| Compound | Space group | Case | experiment | Method | Remark | Result |
|---|---|---|---|---|---|---|
| NbSe2 | - | freestanding sheet | - | r2SCAN meta-GGA | - | work function 5.69 eV |
| LiPS3 | No. 12 | - | - | HSE06@PBE | - | calculated band gap 2.84 eV |
| Sn2Cr4CN | No. 164 | - | - | PET-OMat-S (machine-learned potential) | - | E_form -0.08 eV atom⁻¹ |
| RuMoN2 | No. 58 | - | - | DFT (PBE) | - | cell volume per atom 9.9 Å³/atom |
| Fe2LaAlO6 | No. 146 | - | - | mBJ | doubtful | hole eff. mass (directional harmonic avg.) 3.384 m_0 |
| Hg3Cd3Se2Te4 | No. 156 | - | - | Stillinger-Weber (force field) | - | lowest zone-center optical phonon frequency (negative if imaginary) 22.36 cm^-1 |
| Li2GeTeO6 | R3 | -1.5% biaxial strain in the (11-20) plane, other dimensions held | - | GLLB-SC | - | electron effective mass m* 0.56 m_0 |
| cubic ZrBaO3 | No. 221 | - | volume 14.73 Å³/atom (diffraction) | CHGNet 0.3.0+D3(BJ) (machine-learned potential) | - | cell volume per atom 15.2 Å³/atom |